Task: estimate the DFT (PBEsol) result for rutile GeO<sub>2</sub> [P4<sub>2</sub>/mnm, no. 136].
Answer: cell length a 4.426 Å, c 2.887 Å, calculated density 6.144 g cm⁻³, average nearest-neighbor distance 1.885 Å and avg. distance from Ge to its 6 NNs 1.896 Å
Measurements on it find a = 4.396, c = 2.863 Å (tetragonal) and a density of 6.239 g/cm³ (tetragonal, 298 K).

Q: What does DFT (PBEsol) give for B4 MgSe (under 1.5 GPa pressure)?
A: The cell length a is 4.181 Å, the c is 6.706 Å, the calculated density is 3.378 g cm⁻³, the average nearest-neighbor distance is 2.544 Å, the shortest bond length from Se to its first coordination sphere is 2.544 Å and the longest Se bond length in the first coordination shell is 2.551 Å.
Experimentally, MgSe (halite type, Fm-3m) at ambient pressure has a density of 4.27 g/cm³. Experimentally, MgSe (hexagonal, P63mc) at ambient pressure has a = 4.145, c = 6.723 Å.

Task: estimate the DFT (PBEsol) result for wurtzite ZnSe [P6<sub>3</sub>mc, no. 186] (under 2 GPa pressure).
Answer: cell length a 3.941 Å, c 6.482 Å, calculated density 5.500 g cm⁻³, average nearest-neighbor distance 2.418 Å, shortest bond length from Zn to its first coordination sphere 2.418 Å and longest Zn bond length in the first coordination shell 2.422 Å
Measurements on ZnSe (wurtzite, P63mc) at ambient pressure find a = 3.996 Å (298 K, metastable phase) and a density of 5.26 g/cm³ (300 K).

Task: estimate the DFT (PBEsol) result for D022 TaAl<sub>3</sub> [I4/mmm, no. 139].
Answer: cell length a 3.829 Å, c 8.501 Å, calculated density 6.978 g cm⁻³, average nearest-neighbor distance 2.708 Å, shortest bond length from Ta to its first coordination sphere 2.708 Å and longest Ta bond length in the first coordination shell 2.861 Å
Experimentally, it has a = 5.433 Å (D0_22, enlarged cell, a is sqrt2 times conventional) and a density of 7.02 g/cm³ (298 K).

Task: estimate the DFT (PBEsol) result for MgAgAs-type HfNiSn.
Answer: cell length a 6.034 Å, calculated density 10.76 g cm⁻³, average nearest-neighbor distance 2.613 Å and avg. distance from Hf to its 4 NNs 2.613 Å
Experiment gives it a = 6.084 Å (diffraction) and a density of 10.5 g/cm³ (AgAsMg type, powder, X-ray density).

Q: What does DFT (PBEsol) give for antifluorite Rb2S [Fm-3m]?
A: The cell length a is 7.671 Å, the calculated density is 2.986 g cm⁻³, the average nearest-neighbor distance is 3.322 Å, the shortest bond length from S to its first coordination sphere is 3.322 Å and the longest S bond length in the first coordination shell is 3.322 Å.
In experiments on it, a = 7.65 Å (antifluorite) and the density is 2.912 g/cm³ (given as specific gravity).

Task: estimate the rev-vdW-DF2 result for hexagonal BN [P-6m2, no. 187] ((0001)-plane biaxial strain: -2%).
Answer: cell length a 2.462 Å, calculated density 2.410 g cm⁻³, average nearest-neighbor distance 1.421 Å, shortest bond length from N to its first coordination sphere 1.421 Å, longest N bond length in the first coordination shell 1.421 Å and strain perpendicular to the (0001) plane -0.041 %
In experiments on unstrained BN (phase not stated), the density is 2.27 g/cm³ (ceramic). In experiments on unstrained BN (α-BN, graphite type, P-6m2), a = 2.504, c = 6.674 Å.

Q: What does DFT (PBEsol) give for rock-salt NbC?
A: The cell length a is 4.447 Å, the calculated density is 7.926 g cm⁻³, the average nearest-neighbor distance is 2.223 Å and the avg. distance from Nb to its 6 NNs is 2.223 Å.
Experiment gives it a = 4.47 Å (fcc, 298 K) and a density of 7.82 g/cm³ (cubic, theoretical (fully dense)).

Task: estimate the DFT (PBEsol) result for B2 TiRu [Pm-3m].
Answer: cell length a 3.044 Å, calculated density 8.765 g cm⁻³, average nearest-neighbor distance 2.637 Å and avg. distance from Ti to its 8 NNs 2.637 Å
Experimentally, it has a = 3.06 Å (CsCl type).

Task: estimate the DFT (PBEsol) result for CrB-type NiB (under 3 GPa pressure).
Answer: cell length a 2.880 Å, b-axis length 7.285 Å, c 2.959 Å, calculated density 7.438 g cm⁻³, average nearest-neighbor distance 1.929 Å and shortest bond length from Ni to its first coordination sphere 2.074 Å
As measured, NiB (Cmcm) has a = 2.925, b = 7.396, c = 2.966 Å (diffraction, on the paper's own axes). As measured, NiB (orthorhombic, Cmcm) at ambient pressure has a density of 7.17 g/cm³ (theoretical density).

Q: What does DFT (PBEsol) give for tetragonal PbTiO<sub>3</sub> [P4mm, no. 99] (under 12 GPa pressure)?
A: The cell length a is 3.838 Å, the c is 3.875 Å, the calculated density is 8.817 g cm⁻³, the average nearest-neighbor distance is 2.023 Å, the shortest bond length from Pb to its first coordination sphere is 2.596 Å and the longest Pb bond length in the first coordination shell is 2.718 Å.
Measurements on PbTiO3 (P4mm) at ambient pressure find a density of 7.9 g/cm³ (single crystal). Measurements on PbTiO3 (macedonite, P4mm) at ambient pressure find a = 3.898, c = 4.151 Å.

Q: What does DFT (PBEsol) give for tetragonal Cd<sub>2</sub>HgSeTe<sub>2</sub> [I-4m2, no. 119]?
A: The cell length a is 4.516 Å, the c is 18.99 Å, the calculated density is 6.513 g cm⁻³ and the average nearest-neighbor distance is 2.737 Å.

Task: estimate the DFT (PBEsol) result for tetragonal Hf<sub>4</sub>CN<sub>2</sub> [I4/mmm, no. 139].
Answer: cell length a 4.509 Å, c 9.165 Å, calculated density 13.44 g cm⁻³ and average nearest-neighbor distance 2.227 Å

Q: What does DFT (PBEsol) give for PdTe2 [P-3m1] (+1.2% biaxial strain in the (0001) plane)?
A: The cell length a is 4.088 Å, the c is 5.002 Å, the calculated density is 8.293 g cm⁻³, the average nearest-neighbor distance is 2.708 Å, the shortest bond length from Te to its first coordination sphere is 2.708 Å and the longest Te bond length in the first coordination shell is 2.708 Å.
Measurements on unstrained PdTe2 (Cd(OH)2 (C6) type, P-3m1) find a density of 8.33 g/cm³ (single crystal, pycnometry). Measurements on unstrained PdTe2 (CdI2 type, P-3m1) find a = 4.036, c = 5.13 Å (polycrystal).

Task: estimate the DFT (PBEsol) result for B2 WMo.
Answer: cell length a 3.143 Å, calculated density 14.97 g cm⁻³ and average nearest-neighbor distance 2.722 Å

Q: What does DFT (PBEsol) give for Co2ZrSi2 [I4/mmm] (at 20 GPa)?
A: The cell length a is 3.600 Å, the c is 9.336 Å, the calculated density is 7.281 g cm⁻³, the average nearest-neighbor distance is 2.290 Å, the shortest bond length from Co to its first coordination sphere is 2.166 Å and the longest Co bond length in the first coordination shell is 2.166 Å.

Q: What does DFT (PBEsol) give for cubic Rb [Im-3m, no. 229]?
A: The cell length a is 5.573 Å, the calculated density is 1.640 g cm⁻³, the average nearest-neighbor distance is 4.826 Å and the shortest Rb nearest-neighbor distance is 4.826 Å.
Measurements on it find a = 5.71 Å (bcc, 298 K) and a density of 1.53 g/cm³ (cubic).

Task: estimate the DFT (PBEsol) result for frankdicksonite (BaF<sub>2</sub>) (under 10 GPa pressure).
Answer: cell length a 5.919 Å, calculated density 5.616 g cm⁻³, average nearest-neighbor distance 2.563 Å, shortest bond length from Ba to its first coordination sphere 2.563 Å, longest Ba bond length in the first coordination shell 2.563 Å and (V − V<sub>0</sub>)/V<sub>0</sub> -11.44 %
Experiment gives BaF2 (Fm-3m) at ambient pressure a = 6.2 Å (298 K). Experiment gives BaF2 (fluorite, Fm-3m) at ambient pressure a density of 4.88 g/cm³ (single crystal, theoretical (X-ray) density).

Q: What does DFT (PBEsol) give for YNi2B2C [I4/mmm] (-3% biaxial strain in the (001) plane)?
A: The cell length a is 3.397 Å, the c is 10.61 Å, the calculated density is 6.508 g cm⁻³, the average nearest-neighbor distance is 1.832 Å, the shortest bond length from C to its first coordination sphere is 1.493 Å and the longest C bond length in the first coordination shell is 1.493 Å.
As measured, unstrained YNi2B2C (I4/mmm) has a = 3.528, c = 10.546 Å (polycrystal, X-ray diffraction).

Q: What does DFT (PBEsol) give for zinc-blende InP [F-43m]?
A: The cell length a is 5.874 Å, the calculated density is 4.779 g cm⁻³, the average nearest-neighbor distance is 2.543 Å and the avg. distance from In to its 4 NNs is 2.543 Å.
As measured, InP (F-43m) has a = 5.87 Å (300 K) and a density of 4.79 g/cm³ (cubic).

Q: What does DFT (PBEsol) give for B2 MgAg [Pm-3m]?
A: The cell length a is 3.283 Å, the calculated density is 6.202 g cm⁻³ and the average nearest-neighbor distance is 2.843 Å.
Experimentally, it has a = 3.305 Å (CsCl type (B2)) and a density of 6.033 g/cm³ (beta', single crystal, 300 K).

Task: estimate the r2SCAN meta-GGA result for monoclinic LaCuO<sub>2</sub> [C2/m, no. 12].
Answer: cell length a 6.661 Å, b-axis length 3.845 Å, c 6.068 Å, calculated density 5.383 g cm⁻³, average nearest-neighbor distance 1.964 Å and avg. distance from La to its 6 NNs 2.443 Å

Task: estimate the DFT (PBEsol) result for hexagonal TaNb<sub>2</sub>N<sub>3</sub> [P-6m2, no. 187].
Answer: cell length a 2.931 Å, c 8.588 Å, calculated density 10.62 g cm⁻³ and average nearest-neighbor distance 2.213 Å

Q: What does DFT (PBEsol) give for NaCl-type SrS (under 2 GPa pressure)?
A: The cell length a is 5.908 Å, the calculated density is 3.856 g cm⁻³, the average nearest-neighbor distance is 2.954 Å, the shortest bond length from Sr to its first coordination sphere is 2.954 Å, the longest Sr bond length in the first coordination shell is 2.954 Å and the (V − V<sub>0</sub>)/V<sub>0</sub> is -3.418 %.
In experiments on SrS (Fm-3m) at ambient pressure, the density is 3.643 g/cm³. In experiments on SrS (cubic, Fm-3m) at ambient pressure, a = 6.02 Å.

Q: What does DFT (PBEsol) give for tetragonal HgZnTe<sub>2</sub> [P-4m2, no. 115]?
A: The cell length a is 4.443 Å, the c is 6.319 Å, the calculated density is 6.938 g cm⁻³ and the average nearest-neighbor distance is 2.688 Å.

Task: estimate the DFT (PBEsol) result for AlB2-type HfB2 [P6/mmm].
Answer: cell length a 3.128 Å, c 3.445 Å, calculated density 11.38 g cm⁻³, average nearest-neighbor distance 2.036 Å, shortest bond length from Hf to its first coordination sphere 2.496 Å and longest Hf bond length in the first coordination shell 2.496 Å
As measured, it has a = 3.141 Å (hexagonal) and a density of 11.1 g/cm³ (C32, calculated from X-ray lattice constants).

Q: What does r2SCAN meta-GGA give for rhombohedral GeTe ((0001)-plane biaxial strain: +2%)?
A: The cell length a is 4.271 Å, the c is 10.81 Å, the calculated density is 5.842 g cm⁻³, the average nearest-neighbor distance is 2.844 Å, the shortest bond length from Ge to its first coordination sphere is 2.844 Å and the longest Ge bond length in the first coordination shell is 3.295 Å.
Experiment gives unstrained GeTe (R3m) a = 4.163 Å (powder X-ray diffraction) and a density of 6.2 g/cm³ (approximate).

Task: estimate the DFT (PBEsol) result for rhombohedral ScAlN<sub>2</sub> [R3m, no. 160] (+0.8% [1-100] uniaxial strain).
Answer: cell length a 3.266 Å, c 16.16 Å, calculated density 3.355 g cm⁻³, average nearest-neighbor distance 1.948 Å, shortest bond length from Al to its first coordination sphere 1.896 Å and longest Al bond length in the first coordination shell 1.977 Å

Task: estimate the DFT (PBEsol) result for rutile SnO2 [P42/mnm].
Answer: cell length a 4.773 Å, c 3.217 Å, calculated density 6.830 g cm⁻³, average nearest-neighbor distance 2.067 Å and avg. distance from Sn to its 6 NNs 2.071 Å
Measurements on SnO2 (P42/mnm) find a = 4.738, c = 3.187 Å (tetragonal) and a density of 6950 kg/m³, or 6.95 g/cm³ (tetragonal, 293 K).

Task: estimate the DFT (PBEsol) result for rhombohedral Ru<sub>5</sub>Ir [R32, no. 155].
Answer: cell length a 4.672 Å, c 12.79 Å, calculated density 14.37 g cm⁻³ and average nearest-neighbor distance 2.637 Å

Task: estimate the DFT (PBEsol) result for rock-salt KF (under 9 GPa pressure).
Answer: cell length a 5.003 Å, calculated density 3.082 g cm⁻³, average nearest-neighbor distance 2.501 Å, shortest bond length from F to its first coordination sphere 2.501 Å, longest F bond length in the first coordination shell 2.501 Å and (V − V<sub>0</sub>)/V<sub>0</sub> -15.88 %
Experiment gives KF (Fm-3m) at ambient pressure a = 5.33 Å. Experiment gives KF (NaCl structure, Fm-3m) at ambient pressure a density of 2.524 g/cm³.

Task: estimate the DFT (PBEsol) result for orthorhombic CaCl2 [Pnnm].
Answer: cell length a 6.201 Å, b-axis length 6.418 Å, c 4.129 Å, calculated density 2.243 g cm⁻³ and average nearest-neighbor distance 2.720 Å
Measurements on it find a = 6.261, b = 6.429, c = 4.167 Å (298 K, X-ray powder diffraction, on the paper's own axes) and a density of 2.15 g/cm³ (hydrophilite).